BiNbSe₄, isolated sheet by HSEsol → computed electronic band gap 0.00 eV
beta-GeTe by HSE06 (remark: doubtful: the step to a band edge, which was taken from another method's bands, may not hold here) → computed electronic band gap 0.51 eV; vs observed: GeTe (amorphous): optical gap = 0.52 eV (298 K, photon energy where absorption coefficient is 100 cm-1)
PbMgS₂ [R3m] by PBE → computed electronic band gap 1.09 eV
InAlSb2 [P-4m2], +0.5% uniaxial strain along [100] by GW (G0W0@LDA) → computed electronic band gap 0.94 eV
ordered W₀.₅Mo₀.₅Co₃ [P6̄m2], ε_biax = +1% in the (0001) plane, all other strains zero by RPBE → net spin moment 0.20 μB per atom
Hg2PBr [R3m] by PBEsol → heat of formation -0.14 eV per atom
BaO [P4/nmm], using the PbO cell parameters by PBEsol+D3(BJ) → electron band mass 0.44 mₑ; vs observed: unstrained BaO (phase not stated): electron mass = 0.59 m_e (600 K, Hall mobility)
Na2Li2TeSe3 [P3m1] by PBE (remark: doubtful: the gap is so narrow that the bands may be crossed or inverted) → computed electronic band gap 0.05 eV
Ge₂ZrSiO₆ [P4/mmm] by PBEsol (remark: doubtful: it includes the strain energy of another functional's geometry) → heat of formation -1.95 eV per atom
α-NiS, ε_biax = +2% in the (0001) plane, all other strains zero by PBEsol (remark: without LO-TO splitting) → highest-frequency Γ mode without LO–TO splitting 272 cm-1; vs observed: unstrained NiS (R3m): highest zone-centre phonon = 370 cm⁻¹ (Raman)
SnWO5 [Pm], at 4 GPa by GLLB-SC → computed electronic band gap 1.94 eV
Ce₃Hg [I4/mmm] by PET-OMat-S (machine-learned potential) → heat of formation -0.10 eV per atom